Simulation summary

crystal  symmetry  system  functional  remark  result  experimental value
Li2Mg3Ge2Te6  R-3m  -  DFT (r2SCAN)  -  electronic permittivity 11.49  -
Sn2Ge  P42/ncm, #138  -  DFT (r2SCAN)  -  formation energy 0.04 eV per atom  -
HfNb3O6  R-3, #148  -  DFT (r2SCAN)  -  mean linear thermal expansion at 300 K in the full quasi-harmonic approximation by r2SCAN 3.6 10⁻⁶/K; share of the positive part of the expansion at 300 K that modes with a negative Grüneisen parameter cancel, by r2SCAN 4 %  -
MoO(SO4)  P4/n  -  hybrid DFT (HSE06)  -  calculated least direct gap 1.79 eV  -
In3SbSe2  I4/mmm  (110) surface  r2SCAN+rVV10  -  surface energy 0.42 J/m²  -
(1 0 0) Be2GeSe4 surface  I-4, #82  -  r2SCAN+rVV10  -  surface energy 0.72 J/m²  -
La2SnS5  Pbam, #55  -  r2SCAN+rVV10  -  shear modulus 40 GPa; Young's modulus 104 GPa  -
Cs2Ag3GaTe4  Ibam, #72  -  r2SCAN+rVV10  -  formation energy -0.65 eV per atom  -
Ba4LaO4  I4/m, #87  -  DFT (r2SCAN)  -  bulk modulus 49 GPa  -
Ba2Bi3  I-43d  -  r2SCAN, from the optical spectrum  -  plasma energy of the free electrons 1.42 eV  -
Cu2Pt2O3  I41/amd, #141  -  r2SCAN+U  -  magnetic moment 0.00 μB per atom  -
Ba3Al2Sb4  C2/c  temperature: 300  DFT (r2SCAN)  -  lattice thermal conductivity in its best direction at 300 K by the Boltzmann equation in r2SCAN 1.00 W/(m K); mean lattice thermal conductivity with one isotope of each element at 300 K by the Boltzmann equation in r2SCAN 0.85 W/(m K); share of the heat-carrying phonons' scattering that is by four-phonon collisions at 300 K by the Boltzmann equation in r2SCAN 10.9 %; free path beyond which half of the heat is carried at 300 K by the Boltzmann equation in r2SCAN 22.8 nm; lattice thermal conductivity along a at 300 K by the Boltzmann equation in r2SCAN 0.82 W/(m K); lattice thermal conductivity along b at 300 K by the Boltzmann equation in r2SCAN 1.00 W/(m K)  -
NiPd4In5  P4/mmm  -  DFT (r2SCAN)  -  ratio of the second-greatest to the greatest of the three principal plasma energies 1; share of sunlight that a flat surface absorbs 33 %; transmittance of daylight through a film 10 nm thick 40 %; plasmonic quality −ε1/ε2 at 633 nm 0.22; reflectance at 633 nm 45 %; contrast of the reflectance between polarisations at 633 nm 1 points  -
CuNi6O12  I41/amd, #141  -  DFT (r2SCAN)  -  largest atomic moment 0.61 μB; magnetisation 0.06 T; size of the spin polarisation at Fermi level 100 %  -
Sc3BN  R-3m, #166  -  DFT-PBEsol  -  shear modulus 68 GPa; Young's modulus 170 GPa  -
K2Co2(SO4)3  P21, #4  -  r2SCAN+U  -  volume 12.9 Å³ per atom  -
BaPdF4  I4/mcm, #140  element: F  r2SCAN-L  -  mean shielding of ¹⁹F 539 ppm; spread of ¹⁹F's shielding between its sites 0 ppm  -
xenotime YPO4  I41/amd, #141  -  hybrid DFT (HSE06)  -  calculated band gap 7.87 eV  optical gap 8.55 eV (powder, 7 K, exciton peak in VUV luminescence excitation spectrum)
Li3Al4AsS6  R3  -  DFT (r2SCAN)  -  bulk modulus 53 GPa  -
HgGe2Si2O7  P-1, #2  -  hybrid DFT (HSE06)  -  calculated band gap 4.33 eV  -
Na4CaFe3(PO4)4  P2/m  -  r2SCAN+U  without LO-TO splitting  highest zone-center phonon 1155 cm⁻¹  -
α-VO(SO4)  -  -  r2SCAN+U  -  density 3.50 g/cm³; energy above competing phases 19 meV/atom  density 3.36 g/cm³ (α, powder, X-ray density)
ScMg9N2  R3m  -  DFT-PBEsol  -  bulk modulus 54 GPa  -
ordered ZnTe0.5S0.5  I-42d, #122  -  r2SCANh  -  volume 23.7 Å³ per atom  -
In3Sn3RuSi2AsO8  R3m, #160  -  r2SCANh  -  calculated band gap 2.54 eV  -
GaAlSnO5  Cm, #8  temperature: 300, grain: 20  DFT (r2SCAN)  -  lattice thermal conductivity in its best direction at 300 K by the Boltzmann equation in r2SCAN 31.24 W/(m K); mean lattice thermal conductivity with one isotope of each element at 300 K by the Boltzmann equation in r2SCAN 18.76 W/(m K); share of the heat-carrying phonons' scattering that is by four-phonon collisions at 300 K by the Boltzmann equation in r2SCAN 5.1 %; free path beyond which half of the heat is carried at 300 K by the Boltzmann equation in r2SCAN 53.9 nm; lattice thermal conductivity along a at 300 K by the Boltzmann equation in r2SCAN 11.80 W/(m K); lattice thermal conductivity along b at 300 K by the Boltzmann equation in r2SCAN 31.24 W/(m K)  -
(10-10) Re6OsIr surface  P-3m1, #164  -  DFT (r2SCAN)  -  work function 4.85 eV  -
La2Th3Sn3B  P63/mcm  -  DFT (r2SCAN)  the magnetic order is undecided  magnetic moment 0.00 μB per atom  -
LiMgTi2TaC2O3  R3m, #160  -  linear response in r2SCAN  -  electron-phonon coupling λ in r2SCAN 0.41  -
Ba2Ag17  R-3m  -  r2SCAN, from the optical spectrum  -  plasma energy of the free electrons 3.95 eV  -
Pd2As  P-62m  -  DFT (r2SCAN)  -  formation energy -0.36 eV per atom  -
DyNiSn  Pnma, #62  -  DFT (r2SCAN)  4f moments left out  magnetic moment 0.00 μB per atom  -